Calculated properties

* Ca3 Cr1 N3 in Cmcm, (001) facet, 7.5 Å film: GGA-PBEsol largest atomic spin magnetic moment 0.592 μB
* Br4 Cl2 Re1 Tl2 in C2/m, (001) facet, 11.8 Å film: optB88-vdW (remark: not the ground state) largest atomic spin magnetic moment 2.239 μB
* CuBiMo2O8 in P1, neutral Bi-on-Mo antisite (5-fold site), 36-atom cell: r²SCAN largest atomic spin magnetic moment 0.640 μB
* Au1 K3 Se2 in R-3c, neutral V_Au defect, 24-atom cell: r²SCAN (remark: doubtful: two programs disagree under PBEsol) largest atomic spin magnetic moment 0.412 μB
* B2 Ba2 Mn1 O6 in C2/m, (100) facet, 12.5 Å film: GGA-PBEsol (remark: not the ground state) largest atomic spin magnetic moment 4.286 μB
* Mn1 O2 S2 Sr2 Zn1 in Cm: r²SCAN largest atomic spin magnetic moment 3.906 μB
* perovskite NaCoF3: r2SCAN+rVV10 (remark: not the ground state) largest atomic spin magnetic moment 2.708 μB [experiment: ordered moment 2.89 μB (for Co, at 4 K, by neutron diffraction, on a powder)]
* Au1 K1 Rb1 Sb1 in P2_1/m, neutral V_Rb defect, 32-atom cell: HSE (remark: doubtful: the result may have an error that comes from the set-up or the analysis) largest atomic spin magnetic moment 0.106 μB